DFT results

rhombohedral Sn3PO4F3 (R3), (0001)-plane biaxial strain: +1%, cell clamped out of plane by PBE → calculated lowest direct band-gap energy E_dir 3.999 eV; vs observed: unstrained Sn3PO4F3 (R3): band gap = 4.31 eV (powder, 295 K, diffuse reflectance)